At the hybrid DFT (HSE06) level, rhombohedral BiInNa2Br6 [#146] shows a formation enthalpy of -1.20 eV/atom.

At the PET-OMat-S (machine-learned potential) level, CrPt5As [P4/mmm] shows an incompressibility of 178 GPa.

At the DFT (PBEsol) level, In2AlGa2P4As [Cm] (+2.4% uniaxial strain along [100]) shows a direction-averaged hole mass m_h (harmonic mean) of 0.179 m0, a strain energy E_s of 4.484 meV atom⁻¹ and a uniaxial stress (+ tensile, − compressive) of 2.679 GPa.

According to r²SCAN+rVV10, Ti6SiC2F6 [P-31m] has a lattice constant a of 5.512 angstrom, a length of lattice vector c of 6.881 angstrom, a mass per unit volume of 4.158 g cm⁻³ and an average nearest-neighbor distance ⟨d_NN⟩ of 2.067 angstrom.

According to DFT (PBEsol), tetragonal CuGe4Se3Te2 [#107] has an electronic DOS in a window of about ±0.2 eV centered on the Fermi energy of 0.402 states/eV per atom.

At the CHGNet 0.3.0 (machine-learned potential) level, rhombohedral RhOsSr2O6 [#148] shows a C44 of 25.00 GPa, a Poisson's ratio ν_H in the Hill approximation of 0.403, a longitudinal acoustic velocity (polycrystalline average) of 4.821 km/s, an aggregate shear-wave velocity V_S of 1.944 km/s and a Θ_D (elastic) of 281.1 K.

At the AM05 level, cubic GaHf4S8 [#216] shows an electronic DOS in a window of about ±0.4 eV centered on the Fermi energy of 0.401 states/eV per atom.

According to AM05, monoclinic Fe2PdTe4 [#12] (parallel magnetic moments) has a net spin moment of 0.29 μB per atom.

According to DFT (PBEsol), triclinic Cu6Pt5Ni3Co2 [#1] (P1-type order, 47% pairs of dissimilar atoms) has a net spin moment of 0.35 μB per atom.

According to vdW-DF3-opt1, TeAsI [P3m1] has a m_e* of 0.79 m0.

At the DFT (r2SCAN) level, tetragonal NiAgCuCa2O2S2 [#119] shows a net spin moment of 0.15 μB per atom.

According to MACE-MPA-0 (machine-learned potential), trigonal Al6Eu2CaGe6 [#162] (biaxially strained by -3% in the (0001) plane) has a strain energy E_s of 12.04 meV atom⁻¹ and an average in-plane stress (σ_xx + σ_yy)/2 (tensile > 0) of -3.048 GPa.

According to hybrid DFT (HSE06), monoclinic MnAgNaTe2 [#8] has a theoretical E_g of 1.79 eV.

According to DFT (PBEsol), TlIrS2 [P63/mmc] has a formation enthalpy of -0.39 eV/atom.

According to DFT (r2SCAN), BaVAs2O8 [C2/m] (+1% biaxial strain in the (001) plane) has a V/N of 14.6 Å³/atom. Measurements on unstrained BaVAs2O8 (P21/c) find a volume of 13.99 Å³/atom (diffraction).

At the DFT (PBEsol) level, anti-K2NiF4-type Ca4As2O shows an incompressibility of 62 GPa.

According to optPBE-vdW, trigonal AlNiPdHf [#164] has an optical reflectance for 589 nm light of 42.57 %, a refractive index at a wavelength of 589 nm of 3.298, a k (589 nm) of 2.121, a refractive index at a wavelength of 193 nm of 1.413 and a k (193 nm) of 1.963.

According to DFT (LDA), tetragonal Al3Co4Ti [#139] (at 9 GPa) has an electronic DOS in a window of about ±0.2 eV centered on the Fermi energy of 0.784 states/eV per atom and a maximum spin magnetic moment on a single atom of 0.000 Bohr magnetons.

According to WC, Ta5Sb [P-62m] (remark: doubtful: it includes the strain energy of another functional's geometry) has a total energy with respect to the P2/m structure of 220.9 meV atom⁻¹.

According to PBEsol+D3(BJ), hexagonal AuCaAs [#187] (-1.2% strain applied along the [1-100] axis) has an electronic DOS in a window of about ±0.2 eV centered on the Fermi energy of 0.309 states/eV per atom, a mean Fermi velocity ⟨v_F⟩ of 4.771 10⁵ m/s, a strain energy E_s of 1.106 meV atom⁻¹ and a uniaxial stress (+ tensile, − compressive) of -1.405 GPa.

According to AM05, tetragonal Pt9Cr2Ti [#123] (remark: doubtful: it includes the strain energy of another functional's geometry) has a formation enthalpy of -0.44 eV/atom.

At the MS-PBEl level, tetragonal ordered Hf0.8Zr0.2Fe [#123] shows an electronic DOS in a window of about ±0.2 eV centered on the Fermi energy of 0.226 states/eV per atom.

According to TASK, C22H24S4 [P-1] has a direction-averaged hole mass m_h (harmonic mean) of 2.261 m0.

According to DFT (PBEsol), TaTiCo6 [Pmm2] has a formation enthalpy of -0.21 eV/atom.